crystal, space group, system, theory, remark, result, expt.
TaNb2Ru9, P4/mmm, -2.4% uniaxial strain along [110], r2SCAN, -, electronic density of states near the Fermi level (within about 0.4 eV) 1.057 states/eV per atom, -
In2GaAlO6, R3, +0.8% biaxial strain in the (0001) plane, SevenNet-0 (machine-learned potential), -, energy relative to the unstrained structure 1.683 meV atom⁻¹; direction-averaged in-plane stress σ_ip (positive for tension) 2.927 GPa, -
cubic CGd₃Sb, Pm3̄m, "+4.5% shear, axes [110] and [001]", PBE, -, magnetization M 4.29 μ_B/atom, -
orthorhombic GeO₈Si₃, Immm, -, HSE06, -, calculated E_g 5.43 eV, -
rhombohedral AlN₅Sc₄, R3̄m, "biaxial ε_∥ = +2%, (0001) plane", PBE, -, average volume per atom 11.3 Å³ per atom, -
tetragonal Ge₃Si, P4̄m2, "+1.5% shear, axes [100] and [001]", Tersoff (force field), -, min. optical phonon freq. at Γ (imag. as negative) 168.8 cm⁻¹, -
A15 SnTa₃, -, "biaxial ε_∥ = +2.4%, (001) plane", MACE-MPA-0 (machine-learned potential), -, average volume per atom 19.1 Å³ per atom, unstrained SnTa3 (Pm-3n): volume = 18.36 Å³/atom (diffraction)
trigonal Cd₂SeTe, P3m1, -, PBE+D3(BJ), -, average volume per atom 31.9 Å³ per atom, -
rhombohedral BrKO₃, R3m, +0.8% uniaxial deformation along [11̄00], PBE, without LO-TO splitting, maximum zone-center phonon frequency (no LO-TO splitting) 759 cm⁻¹, -
trigonal Au₂Ge₂Te₅, P3̄m1, -, PBEsol, -, average volume per atom 24.8 Å³ per atom, -
B2 RuSc, Pm3̄m, "uniaxial [110] strain of +3%, laterally clamped", PBE, -, calculated E_g 0.00 eV, -
Ga₄SSeTe₂, -, two-dimensional structure, SevenNet-0 (machine-learned potential), -, formation enthalpy -0.46 eV per atom, -
orthorhombic MgO₂Zn, Pmn2₁, "biaxial ε_∥ = -0.8%, (001) plane", PBE, -, min. optical phonon freq. at Γ (imag. as negative) 108.5 cm⁻¹; one-third of the trace of the high-frequency dielectric tensor 3.717; directionally averaged long-wavelength refractive index 1.928, -
monoclinic Al₂As₅BIn₂, Cm, "biaxial ε_∥ = -1%, (001) plane", PET-OMat-S+D3(BJ) (machine-learned potential), -, average volume per atom 22.4 Å³ per atom, -
tetragonal Cu₉NiPt₂, P4/mmm, "biaxial ε_∥ = -2%, (110) plane", LDA, -, cell parameter a 3.615 Å; lattice parameter c 10.47 Å; volumetric mass density 12.40 g cm⁻³; average nearest-neighbor distance 2.468 Å; shortest bond length from Ni to its first coordination sphere 2.434 Å; longest Ni–neighbour distance in the first coordination sphere 2.610 Å, -
hexagonal As₄Sn₃, P6₃/m, -, r2SCAN, -, average volume per atom 32.9 Å³ per atom, -